{"formula": "orthorhombic CoNiTl2Cl6", "sg": "Pmma", "xc": "r2SCAN+U", "volume [Å³ per atom]": 23.1}
{"formula": "monoclinic CoSrKF6", "sg": "C2/m", "xc": "r2SCAN+U", "volume [Å³ per atom]": 13.7}
{"formula": "rhombohedral sodium thiochromite (NaCrS2)", "sg": "R3m", "observed": "NaCrS2 (R-3m): volume 17.67 Å³/atom (4 K, diffraction)", "xc": "r2SCAN", "volume [Å³ per atom]": 18.1}
{"formula": "beta-CrRbCl3", "sg": "C2/m", "xc": "r2SCAN+U", "volume [Å³ per atom]": 27.1}
{"formula": "CoMnO2", "sg": "Pna21", "xc": "r2SCAN+U", "volume [Å³ per atom]": 12.6}
{"formula": "triclinic GeSbH4Cl3", "sg": "P1", "xc": "r2SCAN+D4", "volume [Å³ per atom]": 19.1}
{"formula": "rhombohedral WFePb2O6", "sg": "R-3", "xc": "r2SCAN+rVV10", "volume [Å³ per atom]": 12.6}
{"formula": "Bi2IBr", "sg": "C2/m", "xc": "r2SCAN+D4", "volume [Å³ per atom]": 38.0}
{"formula": "triclinic S2O3Cl4", "sg": "P-1", "xc": "r2SCAN+D4", "volume [Å³ per atom]": 20.9}
{"formula": "hexagonal AgPrGe", "sg": "P63mc", "xc": "PBE", "volume [Å³ per atom]": 23.5}
{"formula": "orthorhombic CaBa2As2", "sg": "Cmc21", "xc": "PBE", "volume [Å³ per atom]": 36.4}
{"formula": "Cs2RbGaF6", "sg": "Fm-3m", "xc": "r2SCAN", "volume [Å³ per atom]": 19.2}
{"formula": "KInS2", "sg": "I-42d", "observed": "KInS2 (C2/c): volume 27.91 Å³/atom (diffraction)", "xc": "r2SCAN+rVV10", "volume [Å³ per atom]": 27.9}
{"formula": "cubic dicalcium iron hexahydride (Ca2FeH6)", "sg": "Fm-3m", "xc": "r2SCAN", "volume [Å³ per atom]": 9.4}
{"formula": "monoclinic La(OH)3·5H2O", "sg": "Cm", "xc": "r2SCAN+rVV10", "volume [Å³ per atom]": 9.3}
{"formula": "monoclinic nickel(II) metavanadate (NiV2O6)", "sg": "P21/c", "observed": "NiV2O6 (P-1): volume 10.88 Å³/atom (diffraction)", "xc": "r2SCAN", "volume [Å³ per atom]": 9.8}
{"formula": "monoclinic NbMgNaO4", "sg": "C2", "xc": "r2SCAN", "volume [Å³ per atom]": 13.0}
{"formula": "cubic Al3Ti13H4", "sg": "Im-3m", "xc": "r2SCAN", "volume [Å³ per atom]": 13.6}
{"formula": "orthorhombic NiMgSb", "sg": "Pnma", "xc": "r2SCAN+rVV10", "volume [Å³ per atom]": 18.1}
{"formula": "tetragonal ZnMgS2", "sg": "P41212", "xc": "PBE", "volume [Å³ per atom]": 22.6}
{"formula": "Rb3AuO2", "sg": "P42/mnm", "xc": "r2SCAN+rVV10", "volume [Å³ per atom]": 24.6}
{"formula": "monoclinic Mn2CuTl3S4", "sg": "Cm", "xc": "r2SCAN", "volume [Å³ per atom]": 25.0}
{"formula": "CaMnCo4", "sg": "Cmmm", "xc": "r2SCAN", "volume [Å³ per atom]": 14.9}
{"formula": "trigonal Tl6GeI10", "sg": "P-31c", "xc": "r2SCAN+rVV10", "volume [Å³ per atom]": 36.7}